Task: estimate the PBE result for monoclinic ordered IrGe0.5Si0.5 [P2_1/m, monoclinic] (remark: doubtful: it includes the strain energy of another functional's geometry).
Answer: E_form -0.5 eV per atom

Q: What does r2SCAN give for rhombohedral intermetallic IrAl [R-3m, rhombohedral] (remark: doubtful: it includes the strain energy of another functional's geometry)?
A: The E_form is -0.7 eV per atom.
In experiments on IrAl (Pm-3m), the formation enthalpy is -185.5 kJ/mol (powder, direct synthesis calorimetry).

Q: What does PBE give for cubic intermetallic Ti4CoNi [F-43m, cubic]?
A: The E_form is -0.3 eV per atom.

Q: What does MACE-MPA-0 (machine-learned potential) give for orthorhombic intermetallic TiMoAl4 [Amm2, orthorhombic]?
A: The E_form is -0.3 eV per atom.

Task: estimate the PET-OMat-S+D3(BJ) (machine-learned potential) result for rhombohedral ordered Ge0.5Sn0.5As [R3m, rhombohedral].
Answer: E_form 0.1 eV per atom

Q: What does PET-OMAD-S (machine-learned potential) give for rhombohedral W2Si3C5 [R3m, rhombohedral]?
A: The E_form is 0.1 eV per atom.

Task: estimate the PET-OMat-S (machine-learned potential) result for rhombohedral YNbCS [R3m, rhombohedral].
Answer: E_form -1.0 eV per atom

Q: What does rev-vdW-DF2 give for trigonal ordered W0.5Mo0.5Se2 [P-3m1, trigonal]?
A: The E_form is -0.6 eV per atom.

Task: estimate the MACE-MPA-0 (machine-learned potential) result for trigonal ZnSnPAs [P3m1, trigonal].
Answer: E_form -0.2 eV per atom

Task: estimate the PBEsol result for PbMg2SeTe2 [Imm2].
Answer: E_form -0.6 eV per atom

Task: estimate the r2SCAN result for zincblende Si0.5Ge0.5 (remark: doubtful: it includes the strain energy of another functional's geometry).
Answer: E_form 0.0 eV per atom

Q: What does PBE give for cubic intermetallic LuY [Pm-3m, cubic]?
A: The E_form is 0.1 eV per atom.